Task: estimate the PBEsol0 result for neutral antisite Ga on the As sublattice (GaAs) (site 4 of 5) in Al₄As₅Ga₂P in No. 156 (calculated in a cell of 36 atoms) (remark: doubtful: the moment doesn't fit the electron count, so bands are partly filled on this k-mesh).
Answer: calculated largest eigenvalue gap in the neighborhood of the Fermi level 0.482 eV, calculated HOMO-LUMO energy gap ΔEHL 0.000 eV, net magnetic moment of the simulation cell (spin only) 0.998 μ_B and largest atomic spin magnetic moment 0.175 μ_B

Task: estimate the optB88-vdW result for InN₅Sc₄ in No. 166.
Answer: calculated largest eigenvalue gap in the neighborhood of the Fermi level 0.492 eV and calculated HOMO-LUMO energy gap ΔEHL 0.492 eV

Task: estimate the LDA result for BeCl₂ in No. 15.
Answer: calculated largest eigenvalue gap in the neighborhood of the Fermi level 6.186 eV and calculated HOMO-LUMO energy gap ΔEHL 6.186 eV

Task: estimate the HSEsol result for a neutral Ti vacancy defect (VTi) (site 2 of 2) in NASICON-type O₂₄P₆PbTi₄ (calculated in a cell of 35 atoms).
Answer: calculated largest eigenvalue gap in the neighborhood of the Fermi level 2.481 eV, calculated HOMO-LUMO energy gap ΔEHL 0.000 eV, net magnetic moment of the simulation cell (spin only) 4 μ_B and largest atomic spin magnetic moment 0.628 μ_B

Q: What does PW91 give for an Al dopant on a Si site (AlSi) (site 4 of 7) in Ge₅Si₇ in No. 156 (1 out of 21)?
A: The calculated largest eigenvalue gap in the neighborhood of the Fermi level is 0.530 eV and the calculated HOMO-LUMO energy gap ΔEHL is 0.000 eV.

Task: estimate the r²SCAN result for a C dopant on a P site (CP) in AlGa₃P₄ in No. 111 (doped at 1 in 16, biaxially strained by +2.4% in the (001) plane).
Answer: calculated largest eigenvalue gap in the neighborhood of the Fermi level 1.317 eV and calculated HOMO-LUMO energy gap ΔEHL 0.000 eV

Task: estimate the mBJ result for a neutral F vacancy defect (VF) in AsBaFZn in No. 129 (calculated in a cell of 32 atoms).
Answer: calculated largest eigenvalue gap in the neighborhood of the Fermi level 1.067 eV and calculated HOMO-LUMO energy gap ΔEHL 0.000 eV

Measurements on undoped SZn (6H, P63mc) find a band gap of 3.84 eV.
Q: What does PBE0@PBE give for a neutral S vacancy defect (VS) (site 2 of 3) in 6H-SZn (calculated in a cell of 36 atoms)?
A: The calculated largest eigenvalue gap in the neighborhood of the Fermi level is 3.310 eV and the calculated HOMO-LUMO energy gap ΔEHL is 3.310 eV.

Experimentally, undoped Si (orthorhombic o-Si24 (CAS zeolite type), Cmcm) has a band gap of 1.3 eV (quasidirect, approximate).
Task: estimate the HSE06@PBE result for C on a lattice site (CSi) (site 3 of 3) in open-framework Si (Si24) in No. 63 (1 out of 36) (remark: doubtful).
Answer: calculated largest eigenvalue gap in the neighborhood of the Fermi level 0.699 eV

Q: What does PBEsol give for Al5As4Sb in I-4?
A: The calculated largest eigenvalue gap in the neighborhood of the Fermi level is 1.296 eV and the calculated HOMO-LUMO energy gap ΔEHL is 1.296 eV.

Q: What does PBEsol give for a Sb dopant on a Te site (SbTe) (site 3 of 3) in Mg₄STe₃ in No. 156 (1 out of 12) (remark: doubtful: the moment doesn't fit the electron count, so bands are partly filled on this k-mesh)?
A: The calculated largest eigenvalue gap in the neighborhood of the Fermi level is 1.098 eV and the calculated HOMO-LUMO energy gap ΔEHL is 0.000 eV.

Task: estimate the PBE+D3(BJ) result for neutral Li at an interstitial site (Liᵢ) in Al₂AsSb in No. 160 (calculated in a cell of 28 atoms).
Answer: calculated largest eigenvalue gap in the neighborhood of the Fermi level 0.538 eV and calculated HOMO-LUMO energy gap ΔEHL 0.000 eV

Q: What does r2SCAN+rVV10 give for a P dopant on a S site (PS) (site 4 of 6) in Bi₂S₃Sb₂Se₃ in No. 6 (P doping level: 16.7%)?
A: The calculated largest eigenvalue gap in the neighborhood of the Fermi level is 0.964 eV and the calculated HOMO-LUMO energy gap ΔEHL is 0.000 eV.

Q: What does HSE06@PBE give for Mo substituting for W (site 4 of 4) in W4S3Se5 in P3m1 (1 in 12)?
A: The calculated largest eigenvalue gap in the neighborhood of the Fermi level is 1.162 eV and the calculated HOMO-LUMO energy gap ΔEHL is 1.162 eV.

Task: estimate the HSE06 result for Na3As-type Li₃P.
Answer: calculated largest eigenvalue gap in the neighborhood of the Fermi level 1.336 eV and calculated HOMO-LUMO energy gap ΔEHL 1.336 eV

Q: What does LDA give for a Re dopant on a Nb site (ReNb) in KNbO₃ in No. 6 (doped at 1 in 6, biaxially strained by +2.25% in the (001) plane)?
A: The calculated largest eigenvalue gap in the neighborhood of the Fermi level is 1.269 eV and the calculated HOMO-LUMO energy gap ΔEHL is 0.000 eV.

Experimentally, unstrained O2Si (P42/mnm) has an optical gap of 8.75 eV (single crystal, 290 K, optical absorption threshold).
Task: estimate the HSE06@PBE result for stishovite (O₂Si) (at a (001) biaxial strain of -3.6%).
Answer: calculated largest eigenvalue gap in the neighborhood of the Fermi level 7.826 eV and calculated HOMO-LUMO energy gap ΔEHL 7.826 eV

Task: estimate the PBEsol result for a Ga dopant on a Zn site (GaZn) in Mg₃O₅Zn₂ in No. 166 (1 out of 8).
Answer: calculated largest eigenvalue gap in the neighborhood of the Fermi level 2.093 eV and calculated HOMO-LUMO energy gap ΔEHL 0.000 eV

Task: estimate the PBE result for neutral antisite In on the Sc sublattice (InSc) (site 2 of 3) in Ga₂InN₆Sc₃ in No. 8 (calculated in a cell of 24 atoms).
Answer: calculated largest eigenvalue gap in the neighborhood of the Fermi level 1.813 eV and calculated HOMO-LUMO energy gap ΔEHL 1.813 eV

Q: What does AM05 give for LaSi2NbO8 in I-4m2?
A: The calculated largest eigenvalue gap in the neighborhood of the Fermi level is 2.273 eV and the calculated HOMO-LUMO energy gap ΔEHL is 2.273 eV.

Task: estimate the HSE06 result for Al₂GaInO₆ in No. 8.
Answer: calculated largest eigenvalue gap in the neighborhood of the Fermi level 4.193 eV and calculated HOMO-LUMO energy gap ΔEHL 4.193 eV

Task: estimate the vdW-DF-cx result for neutral antisite S on the Sn sublattice (SSn) in S₆Sn₂Ti in No. 164 (calculated in a cell of 36 atoms) (remark: doubtful: the cells may differ in a second way, such as a distortion that only some of them made, so their differences needn't come from the stated change).
Answer: calculated largest eigenvalue gap in the neighborhood of the Fermi level 0.535 eV and calculated HOMO-LUMO energy gap ΔEHL 0.535 eV

Q: What does r²SCAN give for a Si dopant on a P site (SiP) in cristobalite-type BO₄P in No. 82 (1 out of 5)?
A: The calculated largest eigenvalue gap in the neighborhood of the Fermi level is 7.745 eV and the calculated HOMO-LUMO energy gap ΔEHL is 0.000 eV.

Q: What does r2SCAN+rVV10 give for GeSeSnTe in No. 6?
A: The calculated largest eigenvalue gap in the neighborhood of the Fermi level is 0.583 eV and the calculated HOMO-LUMO energy gap ΔEHL is 0.583 eV.

Task: estimate the PBEsol result for BiGa₂Se₄ in No. 126.
Answer: calculated largest eigenvalue gap in the neighborhood of the Fermi level 1.803 eV and calculated HOMO-LUMO energy gap ΔEHL 1.803 eV

In experiments on undoped MgTe (β, wurtzite, P63mc), the band gap is 3.49 eV (direct).
Q: What does HSE06 give for a neutral Mg vacancy in wurtzite MgTe in P63mc (36-atom cell)?
A: The calculated largest eigenvalue gap in the neighborhood of the Fermi level is 2.491 eV, the calculated HOMO-LUMO energy gap ΔEHL is 0.109 eV, the net magnetic moment of the simulation cell (spin only) is 2 μ_B and the largest atomic spin magnetic moment is 0.298 μ_B.

Q: What does HSEsol give for NbO₅Ta in No. 26?
A: The calculated largest eigenvalue gap in the neighborhood of the Fermi level is 4.030 eV and the calculated HOMO-LUMO energy gap ΔEHL is 4.030 eV.

Task: estimate the PBE0 result for Pb substituting for Ga in ScGaN2 in R-3m (1 in 7) (remark: doubtful).
Answer: calculated largest eigenvalue gap in the neighborhood of the Fermi level 1.671 eV

Q: What does HSE06 give for S₃SnSr in No. 62?
A: The calculated largest eigenvalue gap in the neighborhood of the Fermi level is 1.513 eV and the calculated HOMO-LUMO energy gap ΔEHL is 1.513 eV.

Experimentally, unstrained Mg3Sb2 (α, P-3m1) has a band gap of 0.82 eV (298 K).
Q: What does PBE0 give for α-Mg₃Sb₂ (at a (0001) biaxial strain of -1.5%)?
A: The calculated largest eigenvalue gap in the neighborhood of the Fermi level is 1.385 eV and the calculated HOMO-LUMO energy gap ΔEHL is 1.385 eV.

Q: What does HSE06 give for neutral Cu at an interstitial site (Cuᵢ) in Ag₂O₄Zn in No. 141 (calculated in a cell of 28 atoms)?
A: The calculated largest eigenvalue gap in the neighborhood of the Fermi level is 0.962 eV, the calculated HOMO-LUMO energy gap ΔEHL is 0.962 eV, the net magnetic moment of the simulation cell (spin only) is 1 μ_B and the largest atomic spin magnetic moment is 0.699 μ_B.

In the lab, undoped C (diamond, Fd-3m) shows a band gap of 5.5 eV (300 K).
Task: estimate the r2SCAN+rVV10 result for neutral F at an interstitial site (Fᵢ) in lonsdaleite (C) in No. 194 (calculated in a cell of 72 atoms) (remark: doubtful: the moment doesn't fit the electron count, so bands are partly filled on this k-mesh).
Answer: calculated largest eigenvalue gap in the neighborhood of the Fermi level 2.878 eV and calculated HOMO-LUMO energy gap ΔEHL 0.000 eV